MgAgSb [F-43m], at 6 GPa / WC / theoretical energy gap 0.00 eV [experiment: MgAgSb (I-4c2) at ambient pressure: band gap = 0.16 eV (estimate from experiment)]
wurtzite germanium carbide / GFN1-xTB (tight binding) / CBM effective mass 0.35 m0
Ag2InMg [Fm-3m] / PET-OMAD-S (machine-learned potential) / volume 18.3 Å³/atom
delafossite silver indium oxide [R-3m], under biaxial strain of +1% in the (0001) plane / HSE06@PBE / theoretical energy gap 1.54 eV [experiment: unstrained AgInO2 (3-layer polytype, R-3m): band gap = 2.1 eV (powder, diffuse reflectance)]
GePtZr [F-43m] / PBEsol / hole eff. mass (directional harmonic avg.) 0.392 m0 / arithmetic mean of the Voigt and Reuss shear moduli 64.79 GPa / modulus of elasticity (Hill average) 170.9 GPa / C11 222.1 GPa / C12 125.2 GPa
rock-salt silver monochloride / LDA / volume 19.2 Å³/atom [experiment: volume = 21.33 Å³/atom (diffraction)]
ordered Sc0.5In0.5N [R3m] / r2SCAN+rVV10 / CBM effective mass 0.21 m0
ordered Sr0.75Ca0.25 [Pm-3m] / PBEsol / E_f 0.01 eV/atom